At the LDA level, cubic FeSi [Fm-3m, #225] (remark: not the ground state) shows a magnetic moment of 0.00 μB per atom. In the lab, FeSi (phase not stated) shows a saturation moment per atom of 0.1 μB (5 K, disordered alloy, per Fe atom, magnetisation measurements). According to r2SCAN, RuCo2Cu [Cm] has a magnetic moment of 1.13 μB per atom. According to HSEsol, Ba2HfCrO6 [P4/mmm] has a magnetic moment of 0.20 μB per atom. According to HSE06, rhombohedral CrCl3 [R-3, #148] has a magnetic moment of 0.75 μB per atom. Measurements on CrCl3 (R-3) find a saturation moment per atom of 0.75 μB (rhombohedral low-temperature phase, in a saturating field, 2 K, magnetization). According to PBE, NiAs-type CrSb [P63/mmc, #194] has a magnetic moment of 1.42 μB per atom. At the PBE+U level, triclinic Pd3Fe2PtO8 [P-1, #2] shows a magnetic moment of 0.69 μB per atom. According to r2SCAN, a two-dimensional structure of Ge2MoCrTe6 has a magnetic moment of 0.60 μB per atom. According to r2SCAN, trigonal Mn5Sb3O14 [P31m, #157] has a magnetic moment of 0.73 μB per atom. According to LDA, CoPd3Ni2 [Amm2] has a magnetic moment of 0.74 μB per atom. According to r2SCAN, L10 NiFe [P4/mmm] (+1.8% shear strain between [110] and [001]) has a magnetic moment of 1.75 μB per atom. Experimentally, unstrained Fe0.5Ni0.5 (alloy, Fm-3m) has a saturation moment per atom of 1.69 μB (experimental value quoted from Swartzendruber et al.). According to r2SCAN, rhombohedral CdNiSe2 [R3m, #160] (+0.8% biaxial strain parallel to (0001)) has a magnetic moment of 0.41 μB per atom. According to PBEsol, orthorhombic Fe2CoPt [Cmcm, #63] has a magnetic moment of 1.84 μB per atom. According to PBEsol, monoclinic CoNiCu [C2, #5] (-4.5% biaxial strain parallel to (010)) has a magnetic moment of 0.69 μB per atom. At the LDA level, TiVO4 [I-4m2] (started as Pmn21) shows a magnetic moment of 0.14 μB per atom. At the HSE06 level, trigonal Cs2AgCrCl6 [P-3m1, #164] (uniaxial [11-20] strain of +2%, laterally clamped) shows a magnetic moment of 0.30 μB per atom. According to AM05, B2 CoFe [Pm-3m, #221] has a magnetic moment of 2.26 μB per atom. As measured, it has a saturation moment per atom of 2.5 μB (0 K). At the PBE level, orthorhombic FeCoPdNi [Pmmm, #47] (uniaxial [100] strain of -3%, laterally clamped) shows a magnetic moment of 1.36 μB per atom. Measurements on unstrained FeCoPdNi (alloy, Fm-3m) find a saturation moment per atom of 1.453 μB (50 K, isothermal magnetization). According to HSE06, a two-dimensional structure of VZrSe4 (isotropic in-plane strain of +1.2%) has a magnetic moment of 0.21 μB per atom. At the PBEsol level, monoclinic IrCo2Pt [C2/m, #12] (-1% biaxial strain parallel to (001)) shows a magnetic moment of 0.96 μB per atom. According to PBE, rhombohedral Ti6V13Ga7 [R-3m, #166] has a magnetic moment of 0.00 μB per atom. According to PBE, monoclinic LiAg3Rh2O6 [C2/m, #12] (remark: doubtful: the smearing may have much effect on the result) has a magnetic moment of 0.16 μB per atom. According to PBE+U, trigonal ScAgCoF6 [P321, #150] has a magnetic moment of 0.33 μB per atom. According to PBEsol, cubic SrRu2HfO6 [Fm-3m, #225] has a magnetic moment of 0.17 μB per atom. At the BLYP level, Nb2MoVO8 [Pm] (+1% uniaxial strain along [100]) shows a magnetic moment of 0.15 μB per atom. According to PBEsol, rhombohedral Fe5CuSe6 [R-3, #148] (+0.5% biaxial strain parallel to (0001)) has a magnetic moment of 0.90 μB per atom. At the r2SCAN level, cubic Mo2Co [Fm-3m, #225] (remark: not the ground state; doubtful) shows a magnetic moment of 0.52 μB per atom. According to LDA, hexagonal Ru3Ga [P63/mmc, #194] has a magnetic moment of 0.00 μB per atom. According to PW91, tetragonal BaFe2TiO6 [P4/mmm, #123] has a magnetic moment of 0.64 μB per atom. At the PBE level, monoclinic Mo2F5 [C2/c, #15] (remark: not the ground state; doubtful: the run may have ended in a false, metastable or unconverged electronic or spin state) shows a magnetic moment of 0.14 μB per atom. According to PBEsol, orthorhombic FeB [Cmcm, #63] has a magnetic moment of 0.57 μB per atom. As measured, FeB (Pnma) has a saturation moment per atom of 0.56 μB (extrapolated to 0 K). At the LDA (VWN) level, a two-dimensional structure of FeBr2 (isotropic in-plane strain of +3%) shows a magnetic moment of 1.33 μB per atom. According to revPBE, rock-salt CrN [Fm-3m] (remark: not the ground state) has a magnetic moment of 1.18 μB per atom.